Computed values

Task: estimate the HSE06 result for KVWCl6 (P1).
Answer: calculated direct band gap 2.93 eV and ρ 3.00 g/cc

Task: estimate the HSE06 result for Li2CuTaSe4 (Pma2).
Answer: calculated direct band gap 3.01 eV, ρ 4.22 g/cc and energy above the convex hull of competing phases 2 meV per atom

Task: estimate the HSE06 result for RbK4NaO3 (P4/nmm).
Answer: calculated direct band gap 3.16 eV

Task: estimate the rev-vdW-DF2 result for SrZrN2 (R-3m).
Answer: calculated direct band gap 0.74 eV

Task: estimate the HSE06 result for CaAl2P2 (R-3m).
Answer: calculated direct band gap 2.36 eV

Q: What does HSE06 give for rubidium tellurate (I4/mmm)?
A: The calculated direct band gap is 3.80 eV.

Experimentally, AgInS2 (Pna21) has a band gap of 1.98 eV (300 K, polarized electroreflectance). Experimentally, AgInS2 (chalcopyrite, I-42d) has a density of 5 g/cm³ (X-ray).
Task: estimate the HSEsol result for AIS (Pna21).
Answer: calculated direct band gap 1.54 eV, ρ 4.99 g/cc and energy above the convex hull of competing phases -50 meV per atom

Q: What does HSE06 give for La4BiO4I (Pmmn)?
A: The calculated direct band gap is 0.60 eV.

Measurements on BiOF (P4/nmm) find a band gap of 3.6 eV (direct). Measurements on BiOF (zavaritskite, P4/nmm) find a density of 9.21 g/cm³ (from X-ray cell).
Q: What does HSE06 give for bismuth oxide fluoride (Pnma)?
A: The calculated direct band gap is 4.74 eV, the ρ is 9.04 g/cc and the energy above the convex hull of competing phases is 18 meV per atom.

Task: estimate the r²SCAN result for LaTa2O5N (P4/mmm).
Answer: calculated direct band gap 1.81 eV

Q: What does HSEsol give for RbPbSb (Imm2)?
A: The calculated direct band gap is 0.34 eV, the ρ is 6.33 g/cc and the energy above the convex hull of competing phases is 21 meV per atom.

Task: estimate the HSE06 result for CsLu2F7 (R-3m).
Answer: calculated direct band gap 9.08 eV

Task: estimate the HSE06 result for SrMg2N2 (P-3m1).
Answer: calculated direct band gap 2.91 eV

Task: estimate the r²SCANh result for BeWN2 (Pnnm).
Answer: calculated direct band gap 2.42 eV, calculated E_gap with SO coupling 1.86 eV, ρ 10.37 g/cc and energy above the convex hull of competing phases 12 meV per atom

Q: What does HSE06 give for RaSrLaI7 (C2/m)?
A: The calculated direct band gap is 3.41 eV.

Q: What does HSE06 give for BaCdS2 (Pnma)?
A: The calculated direct band gap is 2.64 eV.

Task: estimate the HSE06 result for Y3Si2O6Cl5 (C2/m).
Answer: calculated direct band gap 6.19 eV

Task: estimate the HSE06 result for 1T-hafnium disulphide.
Answer: calculated direct band gap 2.78 eV

Task: estimate the HSEsol result for CsNa2Zn3Sb3 (P-6m2).
Answer: calculated direct band gap 1.10 eV and ρ 4.62 g/cc

Task: estimate the PBE result for boron trioxide (C2).
Answer: calculated direct band gap 6.58 eV

Task: estimate the HSE06 result for Rb2PtAs2 (Cmcm).
Answer: calculated direct band gap 1.38 eV and ρ 5.45 g/cc

Task: estimate the r²SCAN0 result for layered antiperovskite Li7O2Br3 (I4/mmm).
Answer: calculated direct band gap 7.56 eV, ρ 3.24 g/cc and energy above the convex hull of competing phases 25 meV per atom

Q: What does r²SCAN give for EuMgF4 (Cmcm)?
A: The calculated direct band gap is 1.08 eV.

Task: estimate the r²SCAN+U result for CdCoTc2O6 (R3).
Answer: calculated direct band gap 2.42 eV